* rhombohedral Zr3O (zirconium oxide) (R-3c, #167), biaxially strained by +3% in the (11-20) plane: vdW-DF2 mean atomic volume 20 Å³/atom [experiment: unstrained Zr3O (R-3c): volume 17.83 Å³/atom (diffraction)]
* monoclinic Y2C3N6 (C2/m, #12), biaxially strained by +1.2% in the (001) plane: r2SCAN mean atomic volume 13 Å³/atom
* orthorhombic Pt-Cu-Al compound PtCu3Al (Imm2, #44): vdW-DF-cx mean atomic volume 13 Å³/atom
* orthorhombic BaLaAlO4 (barium lanthanum aluminum oxide) (Imma, #74): SevenNet-0 (machine-learned potential) mean atomic volume 16 Å³/atom
* orthorhombic CaCuO2 (calcium copper oxide) (Cmmm, #65), under an applied pressure of 8 GPa: r2SCAN mean atomic volume 11 Å³/atom
* MgGeN2 (R-3m): r2SCAN mean atomic volume 14 Å³/atom
* HfSnSe2Te2 (P3m1), at 3 GPa: rev-vdW-DF2 mean atomic volume 26 Å³/atom
* CaGa2Se2Te2 (Cccm), +2.4% biaxial strain in the (001) plane: HSE06 mean atomic volume 30 Å³/atom
* Ni2PdSn2 (P3m1), +0.5% biaxial strain in the (0001) plane: MACE-MPA-0 (machine-learned potential) mean atomic volume 17 Å³/atom
* tetragonal LuBiO4 (lutetium bismuth oxide) (I41/amd, #141): MS-PBEl mean atomic volume 15 Å³/atom
* MgCd2Hg2Te5 (I-4m2), -1% uniaxial strain along [001]: PBEsol mean atomic volume 34 Å³/atom
* orthorhombic Y4BiTe3 (yttrium bismuth telluride) (Cmmm, #65): PBEsol mean atomic volume 29 Å³/atom
* D022 vanadium trialuminide (I4/mmm, #139): PBEsol mean atomic volume 14 Å³/atom
* orthorhombic InGaPSb (P2221, #17): SG4 mean atomic volume 27 Å³/atom
* BaCu2GeS4 (I-42m): HSE06 mean atomic volume 22 Å³/atom [experiment: BaCu2GeS4 (P31): volume 21.65 Å³/atom (diffraction)]
* tetragonal Fe-Pt-Pd-Ni compound Fe5PtPdNi3 (P4mm, #99): PBEsol mean atomic volume 12 Å³/atom
* cubic Ba2MgSeO6 (Fm-3m, #225): r2SCAN mean atomic volume 13 Å³/atom
* trigonal Cs6OSe2 (P-3m1, #164), under an applied pressure of 0.5 GPa: mBEEF mean atomic volume 39 Å³/atom
* orthorhombic BaLi4Se3 (barium lithium selenide) (Cmcm, #63): PBEsol mean atomic volume 21 Å³/atom
* HfPtMn (I4mm): r2SCAN mean atomic volume 17 Å³/atom
* hexagonal Hf3CdC2 (hafnium cadmium carbide) (P63/mmc, #194), biaxially strained by +2.4% in the (11-20) plane: r2SCAN mean atomic volume 16 Å³/atom
* monoclinic NbSnS4 (niobium tin sulfide) (P2/m, #10): rVV10 mean atomic volume 22 Å³/atom
* monoclinic Sn4Hg2S3Te3 (Pm, #6), under an applied pressure of 1 GPa: PET-OMAD-S (machine-learned potential) mean atomic volume 28 Å³/atom
* alpha-germanium selenide (Pnma, #62), biaxially strained by -3% in the (001) plane: r2SCAN+rVV10 mean atomic volume 23 Å³/atom [experiment: unstrained GeSe (Pnma): volume 22.91 Å³/atom (diffraction)]